At the LDA level, Ga3NPAs [#156] shows a calculated bandgap energy of 0.00 eV.
According to mBJ, Ge2SnSe2Te [#44] (remark: doubtful: the gap is so narrow that the bands may be crossed or inverted) has a calculated bandgap energy of 0.12 eV.
At the HSE06 level, CuPb2TeO6 [#87] (+2% biaxial strain in the (001) plane, other dimensions held) shows a calculated bandgap energy of 2.66 eV.
According to HSE06@PBE, ordered GaTe0.5Se0.5 [#156] (at 4 GPa) has a calculated bandgap energy of 0.66 eV. Experiment gives GaTe0.5Se0.5 (alloy, monoclinic, C2/m) a band gap of 1.8 eV (nanostructure, photoluminescence).
According to rSCAN, TaGe [Pm] has a calculated bandgap energy of 0.00 eV.
At the HSE06@PBE level, ordered In0.5Ga0.5P [#156] (P3m1 order with 38% unlike pairs) shows a calculated bandgap energy of 1.52 eV. When In0.5Ga0.5P (alloy, F-43m) is measured, the band gap is 1.9 eV (298 K, direct, disordered, lattice-matched to GaAs, spectroscopic ellipsometry).
At the PBEsol level, stishovite (SiO2) (+2.4% shear strain between [100] and [001]) shows a calculated bandgap energy of 5.14 eV. Measurements on unstrained SiO2 (P42/mnm) find an optical gap of 8.75 eV (single crystal, 290 K, optical absorption threshold).
According to GFN1-xTB (tight binding), α-Si3N4 (+2.4% uniaxial strain along [11-20], other dimensions held) has a calculated bandgap energy of 4.83 eV. Experiment gives unstrained Si3N4 (P31c) an optical gap of 5.6 eV (powder, diffuse reflectance edge).
According to r2SCAN, TaNb2CN2 [#107] (on the lattice of Nb2VCN2) has a calculated bandgap energy of 0.00 eV.
At the HSE06 level, tetragonal perovskite TiBaO3 (+2.4% biaxial strain in the (110) plane) shows a calculated bandgap energy of 3.24 eV. Experiment gives unstrained TiBaO3 (P4mm) a band gap of 3.55 eV (polycrystal, optical band gap).
At the vdW-DF-cx level, ZnCu [Pmma] shows a calculated bandgap energy of 0.00 eV. Experimentally, ZnCu (Pm-3m) has a band gap of 0 eV (metallic, no gap).
At the PBEsol level, ordered W0.5Mo0.5O3 [#25] shows a calculated bandgap energy of 0.18 eV.
At the PBEsol0 level, marcasite-type OsAs2 shows a calculated bandgap energy of 1.97 eV. In the lab, OsAs2 (Pnnm) shows an optical gap of 0.9 eV (298 K, approximate, diffuse reflectance).
According to LDA, WSnO5 [#107] has a calculated bandgap energy of 2.09 eV.
At the r2SCAN level, ordered In0.4Ga0.6N [#160] (+1.5% shear strain between [1-100] and [11-20]) shows a calculated bandgap energy of 0.48 eV. As measured, In0.4Ga0.6N (alloy, P63mc) has a band gap of 2.05 eV (film, optical transmission).
At the PBEsol level, Nb2Co2CuAg [Pmma] (+3% shear strain between [100] and [010]) shows a calculated bandgap energy of 0.00 eV.
According to PBEsol+D3(BJ), ordered In0.5Al0.5N [#187] (at 4 GPa) has a calculated bandgap energy of 0.93 eV. In the lab, In0.5Al0.5N (alloy, wurtzite, P63mc) shows an optical gap of 2.56 eV (film, sputtered on sapphire, degenerate n-type 10^20-10^21 cm-3, Burstein-Moss shifted).
According to r2SCAN, Li2GaAlO4 [C2/m] (+1% biaxial strain in the (001) plane) has a calculated bandgap energy of 5.64 eV.
At the rev-vdW-DF2 level, ordered GeSe0.75Te0.25 [#6] shows a calculated bandgap energy of 0.46 eV.
According to PBE, Al2LuScO6 [#164] has a calculated bandgap energy of 4.13 eV.
According to GW (G0W0@PBE), h-MgO has a calculated bandgap energy of 5.81 eV. Experiment gives MgO (Fm-3m) a band gap of 7.6 eV.
At the PBE0 level, BP [#42] (on the lattice of BAs) shows a calculated bandgap energy of 1.42 eV. When unstrained BP (zincblende, F-43m) is measured, the band gap is 2.1 eV (300 K).
At the HSE06@PBE level, MoHfO5 [#6] (+3% biaxial strain in the (001) plane) shows a calculated bandgap energy of 2.32 eV.
According to HSE06@PBE, Mg3As2 [#224] has a calculated bandgap energy of 1.43 eV. As measured, Mg3As2 (cubic, Ia-3) has a band gap of 2.6 eV.